First-principles data

* W2NiAl3 (R-3m), -4.5% uniaxial strain along [0001]: EAM (force field) (remark: doubtful: it relaxed to a cell whose proportions differ from the given one's by over 8%) volume 15.1 Å³ per atom
* TiTa2W3 (P-3m1): SCAN+rVV10 volume 16.2 Å³ per atom
* Sc2Te3 (C2/c), at 4 GPa: PET-OMAD-S (machine-learned potential) volume 26.3 Å³ per atom [measured: Sc2Te3 (Fddd) at ambient pressure: volume 29.41 Å³/atom (298 K, diffraction)]
* Ga4NP3 (Pmm2): r2SCAN+SOC volume 17.7 Å³ per atom
* Ta2PdAuAl2 (C2/m): HSE volume 15.8 Å³ per atom
* wurtzite boron monoarsenide (P6_3mc), -1.5% uniaxial strain along [0001]: WC volume 13.4 Å³ per atom [measured: unstrained BAs (F-43m): volume 13.63 Å³/atom (diffraction)]
* β-tellurium(VI) oxide: r²SCAN volume 11.5 Å³ per atom [measured: volume 11.35 Å³/atom (diffraction)]
* ScZn3 (Fm-3m): SevenNet-0 (machine-learned potential) volume 16.3 Å³ per atom
* AgIn3P2Se2 (P-4m2): GGA-PBEsol volume 26.4 Å³ per atom
* TaNb2Au6In3 (Cmmm): GGA-PBEsol volume 18.1 Å³ per atom
* TiSi3C4 (Amm2), +1.5% uniaxial strain along [010]: r²SCAN volume 11.1 Å³ per atom
* r-BN (R3m), -3% uniaxial strain along [11-20]: r2SCAN+rVV10 volume 8.5 Å³ per atom [measured: unstrained BN (F-43m): volume 5.91 Å³/atom (diffraction)]
* ScInSb2S6 (R3m): r2SCAN+rVV10 volume 23.2 Å³ per atom
* CuAg3Si2Se6 (P1): GGA-PBEsol volume 22.9 Å³ per atom
* Hf4LiCu (Cmmm): GGA-PBEsol volume 18.5 Å³ per atom
* LiYSn2 (I4/mmm): r2SCAN+D3(BJ)+SOC volume 23.5 Å³ per atom
* TiMoS4 (R3m): optB88-vdW volume 18.8 Å³ per atom
* Sc2AsTe (P6_3/mmc), -2% biaxial strain in the (0001) plane: r2SCAN+D3(BJ)-ATM volume 22.0 Å³ per atom
* BaSrHgSb2 (Cmc2_1): r²SCAN volume 35.6 Å³ per atom
* HgRhNiIn (F-43m): GGA-PBEsol volume 15.7 Å³ per atom
* Zr2As (I4/mmm), at 4 GPa: SevenNet-l3i5 (machine-learned potential) volume 19.3 Å³ per atom
* Ta2Al (Cmcm): r²SCAN volume 17.2 Å³ per atom
* TiMg2 (P6/mmm): HSE volume 20.0 Å³ per atom
* MnCo2Al3 (Cmmm): HISS (remark: not the ground state) volume 12.9 Å³ per atom
* cubic mercury(II) telluride (F-43m): TM volume 34.8 Å³ per atom [measured: volume 34.01 Å³/atom (diffraction)]
* NbPdS2 (P-6m2): LDA+SOC volume 16.8 Å³ per atom
* CoB (cobalt monoboride) (Cmcm): vdW-DF-cx volume 7.7 Å³ per atom [measured: CoB (Pnma): volume 7.86 Å³/atom (diffraction)]
* ordered GeSe0.5S0.5 (Cm): r2SCAN+rVV10 volume 22.5 Å³ per atom
* ordered Hf0.5Zr0.5TiAs (I4mm), at 5 GPa: r²SCAN volume 16.9 Å³ per atom
* Li2MgCl4 (Cmmm): r2SCAN+D3(BJ) volume 18.9 Å³ per atom
* SnTiO3 (P2_1/m), +2.4% biaxial strain in the (010) plane: rVV10 volume 15.5 Å³ per atom
* BaPtBiO6 (P312), -1% uniaxial strain along [11-20]: GGA-PBEsol volume 16.2 Å³ per atom